Simulation summary

Task: estimate the SevenNet-l3i5 (machine-learned potential) result for Zr₂PdSi₂ (P4/mbm, no. 127).
Answer: elastic constant C44 79.72 GPa, Poisson's ratio (Hill average) 0.303, longitudinal speed of sound in a polycrystal 5.779 km/s, transverse speed of sound in a polycrystal 3.071 km/s and elastic Debye temperature 396.1 K

Q: What does DFT-PBEsol give for CsRbMg₂Bi₂ (P4mm, no. 99)?
A: The bulk modulus is 18 GPa.

Task: estimate the SCAN+rVV10 result for WNi₂Si₃ (Pmc2₁, no. 26) ((100) in-plane biaxial strain of -0.75%).
Answer: density of states within about 0.4 eV of the Fermi level 0.221 states/eV per atom

Q: What does DFT (r2SCAN) give for B7NP6 (I-4m2)?
A: The formation energy is -0.40 eV/atom.

Q: What does r2SCAN+rVV10 give for Pt5GaAs (P4/mmm) (+4.5% shear strain between [100] and [001])?
A: The density of states within about 0.2 eV of the Fermi level is 0.171 states/eV per atom.

Q: What does DFT-PBEsol give for Zn₂RhAl₃ (R3̄m, no. 166) (external pressure of 10 GPa)?
A: The elastic constant C33 is 292.1 GPa, the elastic constant C44 is 70.24 GPa, the Poisson's ratio (Hill average) is 0.314, the longitudinal speed of sound in a polycrystal is 6.196 km/s, the transverse speed of sound in a polycrystal is 3.225 km/s and the elastic Debye temperature is 443.9 K.

Task: estimate the rev-vdW-DF2 result for Ti₂V₂SSe₇ (P3m1, no. 156) (using the Ti₂Mo₂SSe₇ cell parameters).
Answer: density of states within about 0.4 eV of the Fermi level 0.471 states/eV per atom, spin polarisation near the Fermi level -13.76 % and largest spin moment on one atom 0.915 μB

Task: estimate the DFT (LDA) result for NiO (Fm3̄m, no. 225) (NM calculation) (remark: doubtful: it includes the strain energy of another functional's geometry).
Answer: energy relative to the ferromagnetic start -16.80 meV per Ni atom

Q: What does DFT (LDA) give for C6H8FNSe2 (P41) (remark: doubtful: it includes the strain energy of another functional's geometry)?
A: The formation energy is -0.12 eV/atom.

Q: What does DFT-PBEsol give for Mn₆ZnSn (Pm, no. 6)?
A: The lattice constant a is 5.264 Å, the lattice constant b is 4.185 Å, the lattice constant c is 5.303 Å, the density is 8.406 g/cm³, the mean distance to the nearest neighbour is 2.470 Å and the β of the conventional cell is 119.7 °.

Task: estimate the DFT (LDA) result for HgAlInS₂Te₂ (C2, no. 5).
Answer: hole mass (harmonic mean over directions) 0.261 m_e

Q: What does MS2 give for cubic NbC?
A: The volume is 11.1 Å³/atom.
In experiments on it, the volume is 11.16 Å³/atom (diffraction).